Simulation summary

Within PBE, tetragonal Pb₂HfTiO₆ (lead hafnium titanium oxide) in P4mm is found to have a longitudinal speed of sound in a polycrystal of 4.254 km/s, a transverse speed of sound in a polycrystal of 2.240 km/s and an elastic Debye temperature of 310.2 K.
Experiment gives unstrained BaTiO3 (P4mm) a Poisson's ratio of 0.3 (ceramic, approximate value), a longitudinal speed of sound of 5.5 km/s (sample density 5.6 g/cm3) and a transverse speed of sound of 3.16 km/s (ceramic, poled, 90° cut to poling axis). Within LDA, BaTiO3 in Pm-3m (on the lattice of PbTiO3) is found to have a Poisson's ratio (Hill average) of 0.250, a longitudinal speed of sound in a polycrystal of 8.089 km/s, a transverse speed of sound in a polycrystal of 4.670 km/s and an elastic Debye temperature of 678.6 K.
tetragonal TlAlCl₄ (thallium aluminum chloride) in I4/mcm was studied in PBEsol, where its volume equals 25 Å³ per atom.
When unstrained Bi (R-3m) is measured, the volume is 35.38 Å³/atom (diffraction). Within PW91, rhombohedral Bi in R-3m (+1.5% uniaxial strain along [1-100]) is found to have a volume of 37 Å³ per atom.
rhombohedral Sn₃GeO₈ in R-3 was studied in HSEsol, where its computed smallest direct gap equals 2.515 eV.
Within CHGNet 0.3.0 (machine-learned potential), tetragonal SrCaTi₂O₆ (strontium calcium titanium oxide) in I-42m ([110] axis strained uniaxially by -0.5%) is found to have a volume of 12 Å³ per atom.
Within HSE06@PBE, monoclinic Cd₃S₂Se in Cm (-2.25% biaxial strain parallel to (100)) is found to have a computed band gap of 1.7 eV.
monoclinic MgZn₇Te₈ (magnesium zinc telluride) in Pm was studied in SevenNet-l3i5 (machine-learned potential), where its formation energy equals -0.5 eV per atom.
In the lab, unstrained ZrTiO4 (zirconium titanate, Zr/Ti disordered, Pbcn) shows a highest zone-centre phonon of 790 cm⁻¹ (powder, Raman spectroscopy). tetragonal ZrTiO₄ (zirconium titanium oxide) in I-4m2 (+1% biaxial strain parallel to (001)) was studied in PBEsol (remark: without LO-TO splitting), where its highest zone-center phonon equals 638 cm⁻¹.
monoclinic Zr₃NiGe₃ (zirconium nickel germanide) in C2/m was studied in PBE, where its volume equals 18 Å³ per atom.
As measured, Ni (Fm-3m) has a bulk modulus of 177 GPa (298 K). Within PBEsol, Ni is found to have a bulk modulus of 228 GPa.
As measured, BN (c-BN (cubic)) has a formation enthalpy of -266.8 kJ/mol (298 K, fluorine bomb calorimetry). Within LDA, hexagonal BN in P-6m2 is found to have a formation energy of -1.5 eV per atom.
Within PET-OMAD-S+D3(BJ) (machine-learned potential), Ga2TeSe in P-3m1 (+3.6% biaxial strain in the (0001) plane) is found to have a lowest optical phonon at the zone centre (negative if imaginary) of 15.14 cm⁻¹.
monoclinic CoNiGeSi in P2₁/m ([001] axis strained uniaxially by +0.75%) was studied in MACE-MPA-0 (machine-learned potential), where its energy relative to the unstrained cell equals 0.259 meV/atom and its uniaxial stress, positive in tension equals 0.896 GPa.
Within GFN1-xTB (tight binding), tetragonal CoNiSi₄ (cobalt nickel silicide) in P4/mmm (biaxially strained by -4.5% in the (001) plane, cell otherwise fixed) (remark: without LO-TO splitting) is found to have a highest zone-center phonon of 446 cm⁻¹.
In3GaSb4 in P3m1 was studied in SCAN (remark: doubtful: it includes the strain energy of another functional's geometry), where its formation energy equals -0.1 eV per atom.